First-principles data

rhombohedral C7Hf6Ti (space group R-3m, rhombohedral), neutral C vacancy (VC) (site 1 of 4), supercell size: 42 atoms / DFT-PBEsol (remark: doubtful: it relaxed to a cell whose proportions differ from the given one's by over 8%) / mean density of states in a window of roughly ±0.4 eV centred on E_F: 0.185 states/eV per atom
(100)-oriented orthorhombic Ge2NiRuTi2 surface (space group Pmn21, orthorhombic), 3.8 Å thick / DFT-PBEsol / mean density of states in a window of roughly ±0.2 eV centred on E_F: 0.772 states/eV per atom
tetragonal Nb4Sn3 (space group I4/mmm, tetragonal), neutral Sn-on-Nb antisite (SnNb) (14-fold site), supercell size: 35 atoms / r2SCAN+SOC / mean density of states in a window of roughly ±0.4 eV centred on E_F: 0.502 states/eV per atom
Sc8As4SbPSe2 (space group C2/m) / DFT-r2SCAN / average volume per atom: 21 Å^3/atom
monoclinic CaO6Sr2Ta (space group C2/m, monoclinic) / TPSS (remark: doubtful: it includes the strain energy of another functional's geometry) / formation enthalpy: -2.8 eV/atom
orthorhombic BaPd2Sr2 (space group Cmc21, orthorhombic) / DFT-HSE06 / mean density of states in a window of roughly ±0.2 eV centred on E_F: 0.406 states/eV per atom
Ti3Mo (space group Imma) / PET-OMAD-S (machine-learned potential) / formation enthalpy: 0.0 eV/atom
(110)-oriented orthorhombic PdSn surface, 9.9 Å thick / rev-vdW-DF2 / work function: 4.6 eV
monoclinic As5Ga5InP (space group Pm, monoclinic), Cd replacing Ga (CdGa) (site 4 of 5), 1/10 substitution / DFT-HSE06 (remark: doubtful: it includes the strain energy of another functional's geometry) / substitutional energy: 1.5 eV
hexagonal CrGeZr (space group P-62m, hexagonal) / PET-OMat-S (machine-learned potential) (remark: without LO-TO splitting) / highest-frequency Γ mode without LO–TO splitting: 285 cm⁻¹
Cs2PdS2 (space group Immm), (010) surface, 18.4 Å film / optB86b-vdW / IP: 3.8 eV
(100)-oriented monoclinic Al3Cu4Ir3 surface (space group P2/m, monoclinic), 22.5 Å thick / r2SCAN+SOC (remark: doubtful: it includes the strain energy of another functional's geometry) / γ_surf: 1.9 J m-2
tetragonal silver indium telluride (AgInTe2) (space group P-4m2, tetragonal), neutral Ag vacancy (VAg), 32-atom cell, chemical potentials of the pure elements / DFT-PBEsol / defect formation energy: 0.5 eV
PtSeTe (space group P21/m), (010) surface, 7.8 Å film / DFT-HSE06 / computed band-gap energy: 0.0 eV
Ti2In (space group Cmcm) / DFT-HSE06 / mean density of states in a window of roughly ±0.2 eV centred on E_F: 0.518 states/eV per atom
Ba3AuAg3 (space group C2/m) / DFT-HSE06 / computed band-gap energy: 0.0 eV
tetragonal BaPtSn3 (space group I4mm, tetragonal), Sb replacing Sn (SbSn) (8-fold site), 1/15 substitution / DFT-PBEsol / mean density of states in a window of roughly ±0.4 eV centred on E_F: 0.338 states/eV per atom
hexagonal SSb3Sc5 (space group P63/mcm, hexagonal), In replacing Sc (InSc) (8-fold site), 10% In doping / DFT-HSE06 / mean density of states in a window of roughly ±0.4 eV centred on E_F: 0.530 states/eV per atom
(010)-oriented monoclinic AgAl6Cu2Ni surface (space group Cm, monoclinic), 6.2 Å thick / DFT-HSE06 / work function: 4.6 eV
tetragonal AgAuZr6 (space group I4/mmm, tetragonal) / EAM (force field) / lowest q = 0 optical phonon frequency ν_opt (minus sign if imaginary): 71.85 cm⁻¹
orthorhombic ordered Cs2PbCl2I1.5Br0.5 (space group Amm2, orthorhombic) / DFT-HSE06 / E_mix (ref. Cs2PbCl2Br2 and Cs2PbCl2I2, both I4/mmm): 1.322 meV atom⁻¹
monoclinic ordered Cd0.4Hg0.6S0.2Te0.8 (space group Cm, monoclinic) / DFT-r2SCAN / a-axis length: 23.68 angstrom / lattice parameter b: 4.560 angstrom / lattice constant c: 6.402 angstrom / ρ: 6.830 g cm⁻³ / avg. NN distance r_NN: 2.723 angstrom / β angle of the conventional unit cell: 105.6 °
Yb4Rh7Ge6 (space group Im-3m), neutral Rh vacancy (4-fold site), 34-atom cell / DFT-PBEsol / spin polarization near the Fermi level: -15.72 % / largest local magnetic moment (spin contribution): 0.214 μB
trigonal AsCuMg (space group P3m1, trigonal) / PET-OMat-S (machine-learned potential) / average volume per atom: 19 Å^3/atom [observed: AsCuMg (P4/nmm): volume = 16.31 Å³/atom (diffraction)]
cubic BaMoNiO6Sr (space group F-43m, cubic) / MACE-MPA-0 (machine-learned potential) / Debye temperature from elastic wave velocities: 477.3 K
monoclinic Al5As6In (space group Pm, monoclinic) / DFT-PBEsol (remark: doubtful) / CBM effective mass: 0.32 mₑ
(11-20)-oriented rhombohedral F6ReZn surface (space group R-3, rhombohedral), 12.9 Å thick / DFT-r2SCAN / γ_surf: 0.8 J m-2
trigonal CNSiTi3 (space group P-3m1, trigonal), neutral N vacancy (VN), 48-atom cell, chemical potentials of the pure elements / r2SCAN+rVV10 / defect formation energy: 3.9 eV
orthorhombic Al3As4In4Sb3 (space group Imm2, orthorhombic), neutral Sb-on-As antisite (SbAs) (site 1 of 4), 28-atom cell, chemical potentials of the pure elements / DFT-PBEsol / defect formation energy: 0.4 eV
(11-20)-oriented trigonal Cu5NiRu2 surface (space group P3m1, trigonal), 6.4 Å thick / DFT-r2SCAN / mean density of states in a window of roughly ±0.2 eV centred on E_F: 0.843 states/eV per atom
rhombohedral Cd6HgSe7 (space group R3m, rhombohedral), neutral Cd vacancy (VCd) (site 1 of 6), supercell size: 42 atoms / PBEsol+D3(BJ) / computed max. energy gap near E_F: 0.249 eV / computed E_gap (HOMO-LUMO): 0.000 eV
tetragonal CeNi9Si2 (space group I41/amd, tetragonal), neutral Ni-on-Si antisite (NiSi), supercell size: 24 atoms / DFT-PBEsol / mean density of states in a window of roughly ±0.4 eV centred on E_F: 1.387 states/eV per atom